Bi1 Sb3 Se4 Te2 (Pm) by HSE06+D3(BJ) => calculated E_g 0.59 eV
Ag3 Cu5 (Cmmm) by r²SCAN => ρ 9.721 g/cm³, mean distance to the closest neighbouring atom 2.643 Å, a 7.556 Å, lattice constant b 7.699 Å, c 3.767 Å, mean Ag–neighbor distance (12 nearest neighbors) 2.695 Å
thortveitite (Sc2Si2O7), uniaxially strained by +1% along [001] by GGA-PBEsol => calculated E_g 4.42 eV
2H-WSe2 by rVV10 => volume 21.4 Å3/atom; vs measured: volume 20.15 Å³/atom (diffraction)